- MnI2, sheet: GGA-PBE mean distance to the closest neighbouring atom 2.914 Å, vertical distance between the top and bottom atoms 3.304 Å, a 4.158 Å, ⟨d⟩ from the I site to its 3 NNs 2.914 Å
- wurtzite CdSe in P63mc: MACE-MPA-0 (machine-learned potential) elastic modulus C<sub>44</sub> 11.23 GPa [measured: C44 = 13.2 GPa (at room temperature, on a single crystal)]
- TaTiN in P4/nmm: GGA-PBE formation enthalpy -0.8 eV atom⁻¹
- Ag<sub>3</sub>Cu<sub>3</sub>Sn<sub>2</sub> in Pm: DFT-LDA shortest bond length from Sn to its first coordination sphere 2.697 Å, longest Sn–neighbour distance in the first coordination sphere 3.010 Å
- HfZrN<sub>2</sub> in C2/m: optB88-vdW average DOS within approximately ±0.4 eV of the Fermi level 0.316 states/eV per atom
- titania in P4<sub>2</sub>/nmc, 4 GPa: GGA-PBE (remark: doubtful) directional harmonic mean hole mass ⟨1/m<sub>h</sub>*⟩⁻¹ 1.159 m_0 [measured: TiO2 (anatase, I41/amd) at ambient pressure: hole mass = 0.8 m_e (298 K)]
- Cd<sub>2</sub>Bi<sub>2</sub>Te<sub>5</sub> in P-3m1: DFT-LDA G<sub>VRH</sub> 11.01 GPa, E<sub>Hill</sub> 29.48 GPa, elastic modulus C<sub>11</sub> 50.63 GPa, elastic modulus C<sub>12</sub> 22.07 GPa, elastic modulus C<sub>13</sub> 21.22 GPa, elastic modulus C<sub>33</sub> 44.12 GPa
- HfTi3O8 in P-4m2, +4.5% shear strain between [110] and [001]: MACE-MPA-0 (machine-learned potential) shear stress component 1.952 GPa
- sodium germanate in Cmc2<sub>1</sub>, 5 GPa: HSE06@PBE calculated direct band gap 5.322 eV
- LaPbAlZrO6 in F-43m, on the lattice of LaPbAlTiO6: GGA-PBE calculated direct band gap 3.223 eV
- molybdenum diselenide, 2D form, isotropic in-plane strain of +1%: LAK ΔE vs. the undeformed cell 2.703 meV atom⁻¹, average in-plane stress (tensile positive) 1.313 N/m
- B3 aluminium phosphide: B3PW91 calculated band gap 2.9 eV [measured: band gap = 2.45 eV (300 K, indirect absorption edge)]
- MgHg3S4 in Pm: vdW-DF-C09 directional harmonic mean hole mass ⟨1/m<sub>h</sub>*⟩⁻¹ 0.181 m_0
- Ir<sub>2</sub>Ni<sub>6</sub>GeSi<sub>7</sub> in Pm: LAK calculated band gap 0.0 eV
- Sc<sub>2</sub>BiAlO<sub>6</sub> in R3, using the Sc<sub>2</sub>InAlO<sub>6</sub> cell parameters: RPBE directional harmonic mean hole mass ⟨1/m<sub>h</sub>*⟩⁻¹ 1.927 m_0
- Pb<sub>3</sub>ZrSn<sub>2</sub>O<sub>9</sub> in P4mm: optB88-vdW calculated direct band gap 2.364 eV